Calculated properties

Calculations on cubic BiAgCs2Cl6 with r2SCAN-L yield a lattice constant a of 10.811 Å. In experiments on it, a = 10.793 Å (cubic double perovskite, single crystal, 298 K, single-crystal X-ray diffraction). Calculations on monoclinic MnPS3 [C2/m, #12] with HSE yield a ΔEf of -0.70 eV/atom.